DFT results

| Formula | Symmetry | Case | observed | Method | Remark | Result |
|---|---|---|---|---|---|---|
| ZrGeC2 | R3m | - | - | GGA-PBEsol | - | E_f 0.27 eV per atom |
| ZnBeS2 | No. 160 | uniaxial [0001] strain of +1.5% | - | GGA-PBEsol | without LO-TO splitting | ω_max(Γ) 560 cm⁻¹ |
| B1 LaS | - | - | resistivity = 30 μΩ cm (NaCl type) | GGA-PBEsol | - | intrinsic resistivity at 300 K 14.3 μΩ·cm |
| rock-salt NaBr | Fm-3m | - | band gap = 7.1 eV | HSE06@PBE | - | computed band gap 5.31 eV |
| Ni3Si | No. 221 | - | - | LDA | - | atomic volume 10.1 Å^3/atom |
| AlAs | - | under biaxial strain of +1.6% in the (111) plane | unstrained AlAs (F-43m): electron mass = 0.35 m_e (density-of-states, approximate) | GGA-PBEsol | - | effective mass of electrons 0.32 m_0 |
| HfTi2C2N | No. 107 | - | - | GGA-PBEsol | - | bulk modulus 264 GPa |
| Al2GaN3 | No. 139 | - | Al2GaN3 (alloy, P63mc): band gap = 4.87 eV (film, optical transmittance and reflectance) | LDA | - | computed direct gap E_g,dir 3.437 eV |